First-principles data

Cd3ZnS4(11-20) surface (R3m, no. 160), 8.1 Å thick by HISS -> theoretical band gap 3.2 eV
Cs3KAg2SbAs (Pm, no. 6) by DD-PBE0 -> theoretical band gap 1.8 eV
HfTiS4 (Imma, no. 74) by HSE06 hybrid DFT -> theoretical band gap 0.5 eV
Ti2Pt3Se10 (C2/m, no. 12), isolated sheet, layer count 2 by r²SCAN+D3(BJ) -> theoretical band gap 0.3 eV
KAu3Sn3 (Pmmn) by HSE12s -> theoretical band gap 0.0 eV
AlB2-type UB2 by HSE06 hybrid DFT -> theoretical band gap 0.0 eV; vs experiment: band gap 0 eV (a metal, no gap)
Li3PTe2Se2 (Pc, no. 7) by r2SCAN meta-GGA -> theoretical band gap 1.4 eV
Mg2ZnS2Se (Cmc21, no. 36) by vdW-DF2 -> theoretical band gap 2.4 eV
Co5Ga (C2/m) by HSE06 hybrid DFT -> theoretical band gap 0.0 eV
Zr6RuTeSe (P-6) by HSE12s -> theoretical band gap 0.0 eV
Ni4ZnAl3(110) surface (P4/mmm, no. 123), 8.1 Å thick by SG4 -> theoretical band gap 0.0 eV
Mn2CrCGe(100) surface (I4/mcm, no. 140), 7.8 Å thick by DFT (PBEsol) -> theoretical band gap 0.0 eV
SrCa4S5(110) surface (C2/m, no. 12), 11.4 Å thick by BEEF-vdW -> theoretical band gap 1.8 eV
PdAuIn2, thin film exposing the (110) face, approx. thickness 12 Å, Sb instead of the outermost In by mBEEF -> theoretical band gap 0.0 eV
CrTe2I (C2/m, no. 12) by HSE06+D3(BJ) -> theoretical band gap 0.6 eV
MoAl4(100) surface (I4/m, no. 87), 6.5 Å thick by HSE06 hybrid DFT -> theoretical band gap 0.0 eV